DFT results

Q: What does r2SCAN meta-GGA give for TaMn2B4 [Immm, No. 71]?
A: The density is 8.99 g/cm³, the energy above competing phases is -13 meV/atom, the cohesive energy is 6.20 eV/atom and the states at Fermi level is 0.24 per eV per atom.

Task: estimate the HSE06 hybrid DFT result for Zn3MoN4 [Pmn21, No. 31].
Answer: complexity factor of the electrons in HSE06 2.5, electron mass in HSE06, in the lightest direction 1.49 mₑ, electron mass in HSE06, in the heaviest direction 2.58 mₑ, least vertical distance from the electrons' band to the next, near its edge, in HSE06 0.01 eV, assured complexity factor of the electrons in HSE06 1.6 and assured density-of-states mass of the electrons in HSE06 2.55 mₑ

Q: What does r2SCAN meta-GGA give for a (101) slab of Zn2SnSe4 [I-42m, No. 121]?
A: The ionization potential is 6.11 eV.

Q: What does r2SCAN meta-GGA give for Zr5TiN6 [C2/m, No. 12]?
A: The shear modulus is 159 GPa and the Young's modulus is 398 GPa.

Q: What does HSE06 hybrid DFT give for AgZn2InS4 [I-4]?
A: The calculated least direct gap is 2.14 eV.

Q: What does HSE06 hybrid DFT give for SrSn3Se4 [R-3m]?
A: The calculated least direct gap is 0.45 eV.

In experiments on CuGaO2 (R-3m), the volume is 11.32 Å³/atom (diffraction).
Q: What does r²SCAN+rVV10 give for delafossite CuGaO2 [R-3m]?
A: The volume is 10.8 Å³ per atom.

Q: What does HSE06 with spin-orbit coupling give for KCrO3F [P1, No. 1]?
A: The calculated band gap is 4.29 eV.

Task: estimate the Boltzmann equation in r²SCAN+rVV10 result for Pt2Se3 [R-3m, No. 166].
Answer: share of the lattice thermal conductivity that is tunnelling between modes at 300 K by the Boltzmann equation in r2SCAN 0.99 % and mean width of the phonons, as a share of their frequency, at 300 K by the Boltzmann equation in r2SCAN 0.35 %

Q: What does r²SCAN+DMFT at 600 K with a fixed double counting give for Th6Mn23 [Fm-3m, No. 225]?
A: The daylight transmittance of a metal's 10 nm film by DMFT is 20 %, the paramagnet's gap in DMFT's optics is 0.0 eV, the weight of the conductivity under 0.5 eV by DMFT, as a share of the bands' is 108 %, the absorption coefficient at 5000 nm by DMFT is 26.5 per μm, the reflectance at 5000 nm by DMFT is 83 % and the solar absorptance of a flat surface by DMFT is 35.6 %.

Task: estimate the an optimally tuned hybrid (PBE-based) result for CuHgTeI [Pmma].
Answer: tuned share of exact exchange at short range 39.3 % and spread of the Wannier function that it's tuned on 3.07 Å²

Task: estimate the HSE06, on the structure from r²SCAN+D4, of the electrons alone, at long wavelengths result for SiS [Pnma].
Answer: birefringence in HSE06 0.667 and refractive index in HSE06 3.566

Task: estimate the r²SCAN+U result for V8O15 [P-1].
Answer: shear modulus 102 GPa and Young's modulus 263 GPa

Q: What does r2SCAN meta-GGA give for FePt5 [Cmmm]?
A: The density is 19.16 g/cm³, the energy above competing phases is -6 meV/atom, the cohesive energy is 5.72 eV/atom and the states at Fermi level is 0.70 per eV per atom.

Q: What does r2SCAN meta-GGA give for V4AlC3 MAX phase [P63/mmc, No. 194]?
A: The net moment is 0.00 μB per atom.

Task: estimate the G0W0 from r²SCAN result for Li4Ag4Sn [I4/mmm, No. 139].
Answer: lifetime of electrons at 2 eV by G0W0 7.2 fs, inelastic mean free path of electrons at 2 eV by G0W0 6.5 nm, inelastic mean free path of electrons at 5 eV by G0W0 2.05 nm, lifetime of holes at 2 eV by G0W0 6.1 fs and inelastic mean free path of holes at 2 eV by G0W0 3.9 nm

Q: What does r2SCAN meta-GGA give for a (114) slab of Y3ZrPd12 [P4/mmm, No. 123]?
A: The work function is 4.19 eV.

Task: estimate the r²SCAN with independent particles and HSE06's gap, at long wavelengths result for MgGe2O5 [Pbam, No. 55].
Answer: long-wave birefringence by independent particles 0.041 and long-wave refractive index by independent particles 1.82

Task: estimate the r²SCAN+U+rVV10 result for Mg2MnF6 [P-31m, No. 162].
Answer: shear modulus 44 GPa and Young's modulus 115 GPa

Task: estimate the r²SCAN+rVV10 result for a (100) slab of orthorhombic MgGeN2 [Pna21, No. 33].
Answer: surface energy 2.02 J/m²

Task: estimate the r²SCAN+rVV10 result for LiRhAl3 [Cmcm, No. 63].
Answer: net moment 0.00 μB per atom

Task: estimate the r2SCAN meta-GGA result for Pr4AsS3 [R-3m, No. 166] (spin-paired calculation).
Answer: density 5.99 g/cm³ and states at Fermi level 0.421 per eV per atom

Task: estimate the r²SCANh result for GaAl2Sb3 [Cc, No. 9].
Answer: energy of formation -0.29 eV per atom

Q: What does perturbation theory (r²SCAN) give for Cd5TeS4 [I-4, No. 82] (temperature: 600, bands: hse06, carriers: electrons, doping: 19)?
A: The electronic permittivity, as AMSET was given it is 6.0.